First-principles data

DFT (PBE) run on Ni3AgCu2Sn2 (space group Pmm2) finished: atomic volume = 14.5 Å^3/atom
SevenNet-l3i5 (machine-learned potential) run on MgGeO3 (magnesium metagermanate) (space group C2/m), (001)-plane biaxial strain: -3% finished: atomic volume = 10.3 Å^3/atom [experimental value: unstrained MgGeO3 (C2/c): volume = 10.88 Å³/atom (293 K, diffraction)]
DFT (PBEsol) run on CuAu-ordered GaSb0.5As0.5 finished: ρ = 5.458 g cm⁻³, mean NN distance = 2.523 Å, cell length a = 4.167 Å, cell parameter along the c axis = 5.889 Å, mean Ga-site bond distance (CN = 4) = 2.553 Å
DFT (LDA) run on TaVO5 (space group Pm) finished: calculated band gap E_g = 0.49 eV
DFT (PBE) run on In3NPAs (space group P3m1) finished: atomic volume = 23.8 Å^3/atom
DFT (PBE) run on NaAgPdH4 (space group P42/mmc) finished: calculated band gap E_g = 1.08 eV
r2SCAN+D3(BJ) run on nevskite (bismuth monoselenide), +1% biaxial strain in (0001), no Poisson relaxation finished: strain energy E_s = 1.910 meV per atom, ⟨σ_∥⟩ (tension positive) = 1.052 GPa
hybrid DFT (HSE06) run on CrPSe4, two-dimensional crystal, +6% in-plane biaxial strain finished: calculated band gap E_g = 1.35 eV
DFT (PBEsol) run on ordered Mg0.25Cd0.5Zn0.25O (space group Pm), +1.6% biaxial strain in (100), no Poisson relaxation finished: direction-averaged hole mass m_h (harmonic mean) = 0.344 mₑ, strain energy E_s = 5.574 meV per atom, ⟨σ_∥⟩ (tension positive) = 4.178 GPa
DFT (PBEsol) run on CaTiO3 (calcium titanate) (space group Amm2) finished: atomic volume = 11.5 Å^3/atom [experimental value: CaTiO3 (Pnma): volume = 11.17 Å³/atom (diffraction)]
GFN1-xTB (tight binding) run on ordered W0.5Mo0.5S2 (space group Pm) finished: atomic volume = 17.2 Å^3/atom
DFT (r2SCAN) run on tetragonal SrSnO3 (space group I4/mcm), at 2.5 GPa finished: atomic volume = 13.1 Å^3/atom [experimental value: SrSnO3 (Pnma) at ambient pressure: volume = 13.07 Å³/atom (diffraction)]
DFT (PBEsol) run on CuAsSe2 (space group R3m) finished: cell length a = 4.322 Å, cell parameter along the c axis = 17.12 Å, ρ = 5.331 g cm⁻³, mean NN distance = 2.396 Å, shortest Cu nearest-neighbor distance = 2.404 Å [experimental value: CuAsSe2 (hexagonal, R3m): a = 4.05, c = 19.72 Å (film, electron diffraction)]
LAK run on LiO4I, two-dimensional crystal finished: electron affinity (EA) = 5.58 eV
DFT (PBEsol) run on SiSb2 (space group Pa-3) finished: atomic volume = 24.3 Å^3/atom
rigid-ion Morse (force field) run on NiO (nickel oxide) (space group R-3m), +1.2% strain applied along the [0001] axis finished: atomic volume = 9.2 Å^3/atom [experimental value: unstrained NiO (Fm-3m): volume = 9.12 Å³/atom (diffraction)]
DFT (LDA) run on TaPtAs2Br2 (space group Pm) finished: atomic volume = 21.5 Å^3/atom
MACE-MPA-0 (machine-learned potential) run on ordered Sc0.5Ga0.5N (space group R-3m), +0.75% strain applied along the [0001] axis finished: strain energy E_s = 0.633 meV per atom, applied uniaxial stress (σ > 0 for tension) = 2.574 GPa
HSE06@PBE run on CaHgOS (space group P63mc), +1.6% biaxial strain in the (0001) plane, other dimensions held finished: calculated band gap E_g = 1.74 eV
DFT (PBE) run on AlAsO4 (aluminum arsenate) (space group I-4) finished: frequency of the lowest Γ-point optical mode (negative values denote imaginary frequencies) = 133.4 cm⁻¹, average ε_∞ = 2.416, long-wavelength refractive index n_∞ averaged over polarisation directions = 1.554, Δn (n_e − n_o) = 0.013 [experimental value: AlAsO4 (trigonal, P3121): refractive index = 1.596 (at 589.6 nm)]
DFT (r2SCAN) run on ordered Ta0.5Nb0.5P (space group Imm2) finished: enthalpy of formation = -1.07 eV atom⁻¹
DFT (r2SCAN) run on HAlO2 (space group Pa-3), +0.8% uniaxial strain along [001] finished: direction-averaged hole mass m_h (harmonic mean) = 1.133 mₑ, strain energy E_s = 0.559 meV per atom, applied uniaxial stress (σ > 0 for tension) = 3.322 GPa
DFT (PBE) run on Cs2PbMgBr6 (space group P4/mmm) finished: direction-averaged hole mass m_h (harmonic mean) = 0.205 mₑ
MACE-MPA-0+D3(BJ) (machine-learned potential) run on Sr2HfSnO6 (space group P4/mmm) finished: atomic volume = 13.8 Å^3/atom